| crystal | space group | case | method | mean atomic volume [Å^3/atom] | expt. |
|---|---|---|---|---|---|
| strontium calcium lanthanum oxide (SrCaLa4O8) | Amm2, No. 38 | - | SevenNet-l3i5 (machine-learned potential) | 17.2 | - |
| Nb3VAu2 | C2/m | - | r²SCAN | 16.9 | - |
| Ag2InSbSe4 | C2 | - | SevenNet-0+D3(BJ) (machine-learned potential) | 28.8 | - |
| thallium zinc fluoride (Tl2ZnF4) | I4/mmm, No. 139 | -2% biaxial strain in the (001) plane | PET-MAD-S 1.6 (machine-learned potential) | 16.4 | - |
| CuAu-ordered CuInS2 | - | -0.5% uniaxial strain along [110] | rMS-RPBEl | 21.7 | unstrained CuInS2 (I-42d): volume = 21.04 Å³/atom (diffraction) |
| KTlZn2Bi2 intermetallic | P-3m1, No. 164 | - | r²SCAN | 32.2 | - |
| AlMnPd6 intermetallic | P4/mmm, No. 123 | - | GGA-PBEsol | 14.2 | - |
| iron silicide (Fe3Si) | Fm-3m, No. 225 | -3% uniaxial strain along [111] | SevenNet-0 (machine-learned potential) | 10.9 | unstrained Fe3Si (Fm-3m): volume = 11.34 Å³/atom (diffraction) |
| C12H4I4Te2S4 | P-1, No. 2 | - | HSE06+D3(BJ) | 19.1 | - |
| Bi2O3 | P-421c | +1% biaxial strain in the (001) plane | r²SCAN | 17.6 | unstrained Bi2O3 (P-421c): volume = 16.91 Å³/atom (diffraction) |
| zirconium aluminum nitride (Zr3AlN) | Cmcm, No. 63 | +1% uniaxial strain along [010] | r²SCAN | 17.6 | - |
| Ir7Pt intermetallic | Fmm2, No. 42 | +3% uniaxial strain along [001] | GGA-PBEsol | 14.5 | - |